Computed values

Within hybrid DFT (HSE06), ordered In0.25Ga0.75N in R3m (shear strain of +2.25% between the [1-100] and [11-20] directions) is found to have a calculated min. direct gap of 1.694 eV, a strain energy of 2.084 meV per atom and a shear stress of 2.399 GPa. As measured, In0.25Ga0.75N (alloy, P63mc) has a band gap of 2.55 eV (film, 105 nm, 295 K, optical transmission).
MgZn2WO6 in R3 was studied in DFT (r2SCAN), where its θ_D from elastic constants equals 509.6 K.
Within PET-OMat-S (machine-learned potential), NbOsP in F-43m is found to have a polycrystalline longitudinal sound velocity of 5.453 km/s, a polycrystalline transverse sound velocity of 2.626 km/s and a θ_D from elastic constants of 340.1 K.
Nb2ZrTiS4Se4 in C2/m was studied in HSE06+D3(BJ), where its E_f equals -1.3 eV atom⁻¹.
tantalum heminitride in P6_3/mmc (in the unit cell of Mo2N) was studied in DFT (r2SCAN), where its mean nearest-neighbor separation equals 2.154 angstrom and its ⟨d_NN⟩ (Ta site, 3-fold coordination) equals 2.154 angstrom.
Within HSEsol, Ga3AsSb2 in Pmm2 is found to have a calculated band gap of 0.6 eV.
Ge8SiC in Imm2 (-2.4% biaxial strain parallel to (001)) was studied in DFT (r2SCAN), where its average volume per atom equals 19 Å³/atom.
SrBe2As2 in I4/mmm was studied in DFT (PBEsol), where its shear modulus (VRH average) equals 33.16 GPa, its polycrystalline Young's modulus (Hill) equals 85.27 GPa, its C11 equals 162.3 GPa, its C12 equals 10.95 GPa and its C13 equals 33.90 GPa.
Within DFT-LDA, RbNaO in F-43m is found to have a calculated band gap of 1.4 eV.
In2AlPSb2 in Cm was studied in LAK, where its calculated band gap equals 1.0 eV.
Within DFT (PBEsol), TaRu4Al3 in Pmmm (remark: without LO-TO splitting) is found to have a top zone-centre optical mode of 345 cm⁻¹.
Within DFT (PBEsol), Zr2Ag3 in P4/nmm (-1% biaxial strain in the (100) plane) (remark: without LO-TO splitting) is found to have a top zone-centre optical mode of 221 cm⁻¹.